{"formula": "AuCl3", "sg": "P21/c", "case": "under biaxial strain of +2.25% in the (001) plane", "xc": "r²SCAN+D3(BJ)", "remark": "doubtful: two programs disagree under rev-vdW-DF2", "lattice constant b [Å]": 11.18, "expt.": "AuCl3 (P21/c): a = 6.57, b = 11.04, c = 6.44 Å (X-ray cell quoted from Acta Cryst. 11, on the paper's own axes)"}
{"formula": "KCN", "sg": "Cc", "case": "under 1 GPa pressure", "xc": "GGA-PBEsol", "remark": "doubtful", "lattice constant b [Å]": 4.444, "lattice constant c [Å]": 8.325}
{"formula": "C7H8N2O2", "sg": "P-1", "xc": "rVV10", "remark": "doubtful", "lattice constant b [Å]": 8.970, "lattice constant c [Å]": 10.18, "expt.": "a = 4.462, b = 9.275, c = 10.541 Å (single crystal, 223 K, single-crystal X-ray diffraction, on the paper's own axes)"}
{"formula": "CaPbCu4O6", "sg": "P21/m", "xc": "r2SCAN meta-GGA", "lattice constant b [Å]": 10.37, "lattice constant c [Å]": 8.075, "density [g/cm³]": 6.275, "mean distance to the nearest neighbour [Å]": 1.938, "β of the conventional cell [°]": 90.38}
{"formula": "AgCu4CoSn2", "sg": "Pmm2", "xc": "r2SCAN meta-GGA", "remark": "doubtful: the cells may be in different spin or electronic states, so their differences needn't come from the stated change", "lattice constant b [Å]": 5.679, "density [g/cm³]": 9.220, "mean distance to the nearest neighbour [Å]": 2.630, "shortest distance from Sn to its first shell of neighbours [Å]": 2.672, "longest distance from Sn to its first shell of neighbours [Å]": 3.057}
{"formula": "C6H4BrNO", "sg": "P21", "case": "at 3 GPa", "xc": "r²SCAN+D3(BJ)", "lattice constant b [Å]": 3.620, "density [g/cm³]": 2.390, "mean distance to the nearest neighbour [Å]": 1.210, "shortest distance from Br to its first shell of neighbours [Å]": 1.884, "longest distance from Br to its first shell of neighbours [Å]": 1.884, "change in volume [%]": -16.24, "expt.": "C6H4BrNO (P21): a = 6.436, b = 3.837, c = 12.878 Å (single crystal, 100 K, single-crystal diffraction, on the paper's own axes)"}
{"formula": "C3Te2", "sg": "Cmce", "xc": "r²SCAN+D3(BJ)", "lattice constant b [Å]": 5.902, "lattice constant c [Å]": 13.42, "density [g/cm³]": 3.739, "mean distance to the nearest neighbour [Å]": 1.530, "shortest distance from C to its first shell of neighbours [Å]": 1.276, "longest distance from C to its first shell of neighbours [Å]": 1.276}
{"formula": "Mn4GaTl", "sg": "Cmmm", "xc": "r2SCAN meta-GGA", "remark": "doubtful", "lattice constant b [Å]": 10.45}
{"formula": "Zr5VC6", "sg": "C2/m", "xc": "r2SCAN meta-GGA", "remark": "doubtful: two programs disagree under PBEsol", "lattice constant b [Å]": 9.819}
{"formula": "C28H20F4N6", "sg": "P21/m", "xc": "rVV10", "lattice constant b [Å]": 22.88, "density [g/cm³]": 1.475, "mean distance to the nearest neighbour [Å]": 1.196, "β of the conventional cell [°]": 110.7, "expt.": "a = 6.669, b = 22.884, c = 8.37 Å (single crystal, 300 K, single-crystal X-ray diffraction, on the paper's own axes)"}
{"formula": "Pu", "sg": "Fddd", "xc": "r2SCAN meta-GGA", "lattice constant b [Å]": 5.575, "density [g/cm³]": 23.45, "mean distance to the nearest neighbour [Å]": 2.388, "shortest distance from Pu to its first shell of neighbours [Å]": 2.388, "longest distance from Pu to its first shell of neighbours [Å]": 2.388, "expt.": "density 17.14 g/cm³ (γ, high-temperature phase)"}
{"formula": "HfTe5", "sg": "Cmcm", "case": "uniaxially strained by -4.5% along [100]", "xc": "r²SCAN+D3(BJ)", "remark": "doubtful", "lattice constant b [Å]": 14.80, "longest distance from Hf to its first shell of neighbours [Å]": 2.971, "expt.": "HfTe5 (Cmcm): a = 3.974, b = 14.492, c = 13.73 Å (diffraction, on the paper's own axes)"}
{"formula": "C2H8ClNOPb", "sg": "P-1", "xc": "r²SCAN+D3(BJ)", "remark": "doubtful", "lattice constant b [Å]": 5.833}
{"formula": "C5H7N3O3", "sg": "P21/c", "xc": "r²SCAN+D3(BJ)", "lattice constant b [Å]": 15.20, "lattice constant c [Å]": 11.04, "density [g/cm³]": 1.595, "mean distance to the nearest neighbour [Å]": 1.179, "β of the conventional cell [°]": 100.3, "shortest distance from H to its first shell of neighbours [Å]": 1.079}
{"formula": "AsFCl2", "sg": "Cm", "xc": "rev-vdW-DF2", "remark": "doubtful", "lattice constant b [Å]": 10.62}
{"formula": "C6H7IO3", "sg": "P1", "xc": "HSE06+D3", "remark": "doubtful: two programs disagree under rVV10", "lattice constant b [Å]": 5.897}
{"formula": "C20H24N4O10", "sg": "P-1", "xc": "HSE06+D3", "remark": "doubtful: two programs disagree under rVV10", "lattice constant b [Å]": 12.60, "expt.": "a = 7.981, b = 12.549, c = 12.711 Å (single crystal, 90 K, single-crystal X-ray diffraction, on the paper's own axes)"}
{"formula": "TlH2N", "sg": "P21/m", "case": "under biaxial strain of +1.5% in the (001) plane", "xc": "r²SCAN+rVV10", "lattice constant b [Å]": 3.544, "mean distance to the nearest neighbour [Å]": 1.379, "shortest distance from N to its first shell of neighbours [Å]": 1.025, "longest distance from N to its first shell of neighbours [Å]": 1.025}
{"formula": "C26H28N4O2", "sg": "P21/c", "case": "under 0.5 GPa pressure", "xc": "rVV10", "remark": "doubtful", "lattice constant b [Å]": 16.27, "expt.": "C26H28N4O2 (P21/c): b = 17.08 Å (single crystal, 243 K, single-crystal X-ray diffraction, on the paper's own axes)"}
{"formula": "Fe2YO", "sg": "Imma", "xc": "GGA-PBEsol", "remark": "doubtful", "lattice constant b [Å]": 6.936}
{"formula": "C6H9InF3NO", "sg": "P21/c", "xc": "r²SCAN+D3(BJ)", "remark": "doubtful: two programs disagree under rVV10", "lattice constant b [Å]": 8.703, "β of the conventional cell [°]": 91.81}
{"formula": "Tl2PbBr4", "sg": "C2/m", "case": "uniaxially strained by -3.6% along [100]", "xc": "HSE06 hybrid DFT", "remark": "doubtful: the cell may not be fully relaxed", "lattice constant b [Å]": 4.430, "lattice constant c [Å]": 9.398, "density [g/cm³]": 5.925, "mean transverse strain [%]": 0.853}
{"formula": "CO2", "sg": "Pnma", "xc": "HSE06+D3", "lattice constant b [Å]": 5.291, "lattice constant c [Å]": 3.783, "density [g/cm³]": 1.590, "mean distance to the nearest neighbour [Å]": 1.162, "shortest distance from C to another atom [Å]": 1.162, "expt.": "CO2 (cubic, Pa-3): density 1.56 g/cm³ (194 K)"}
{"formula": "N", "sg": "Immm", "xc": "HSE06+D3", "lattice constant b [Å]": 4.666, "density [g/cm³]": 1.093, "mean distance to the nearest neighbour [Å]": 1.102, "shortest distance from N to its first shell of neighbours [Å]": 1.102, "longest distance from N to its first shell of neighbours [Å]": 1.102, "expt.": "N2 (solid): density 1026 kg/m³ (21 K)"}
{"formula": "SbNO2F6", "sg": "Cmmm", "case": "at 4 GPa", "xc": "HSE06+D3", "remark": "doubtful: two programs disagree under rev-vdW-DF2", "lattice constant b [Å]": 6.518, "change in volume [%]": -15.43, "expt.": "SbNO2F6 (Cmmm): a = 6.812, b = 7.352, c = 5.566 Å (150 K, X-ray diffraction, on the paper's own axes)"}
{"formula": "HgCl2", "sg": "Pnma", "case": "under biaxial strain of +1.5% in the (100) plane", "xc": "HSE06+D3", "remark": "doubtful: two programs disagree under rev-vdW-DF2", "lattice constant b [Å]": 6.268, "expt.": "HgCl2 (Pnma): a = 12.735, b = 5.963, c = 4.325 Å (diffraction, on the paper's own axes)"}
{"formula": "C52H32N6", "sg": "P-1", "case": "under 1 GPa pressure", "xc": "rVV10", "lattice constant b [Å]": 8.455, "density [g/cm³]": 1.437, "mean distance to the nearest neighbour [Å]": 1.170, "shortest distance from N to its first shell of neighbours [Å]": 1.333, "longest distance from N to its first shell of neighbours [Å]": 1.428, "expt.": "C52H32N6 (P-1): a = 8.654, b = 8.868, c = 14.316 Å (single crystal, 295 K, single-crystal X-ray diffraction, on the paper's own axes)"}
{"formula": "BiP", "sg": "C2/m", "case": "under 0.5 GPa pressure", "xc": "r2SCAN meta-GGA", "lattice constant b [Å]": 3.261, "lattice constant c [Å]": 6.461, "density [g/cm³]": 6.777, "mean distance to the nearest neighbour [Å]": 2.444, "mean distance from the Bi site to its first shell of neighbours [Å]": 2.681}
{"formula": "SO2", "sg": "Aea2", "xc": "r²SCAN+D3(BJ)", "remark": "doubtful", "lattice constant b [Å]": 5.779, "expt.": "a = 6.07, b = 5.94, c = 6.14 Å (143 K, diffraction, on the paper's own axes)"}
{"formula": "H3PS4", "sg": "Cm", "xc": "r²SCAN+D3(BJ)", "remark": "doubtful", "lattice constant b [Å]": 10.24}
{"formula": "AlB5N3As3", "sg": "Amm2", "xc": "r²SCAN+rVV10", "lattice constant b [Å]": 2.850, "lattice constant c [Å]": 16.70, "density [g/cm³]": 3.563, "mean distance to the nearest neighbour [Å]": 1.652}
{"formula": "C14H10", "sg": "P21", "xc": "r²SCAN+D3(BJ)", "lattice constant b [Å]": 5.874, "lattice constant c [Å]": 9.249, "density [g/cm³]": 1.310, "mean distance to the nearest neighbour [Å]": 1.137, "β of the conventional cell [°]": 97.01, "shortest distance from C to its first shell of neighbours [Å]": 1.080, "expt.": "a = 8.472, b = 6.166, c = 9.467 Å (on the paper's own axes)"}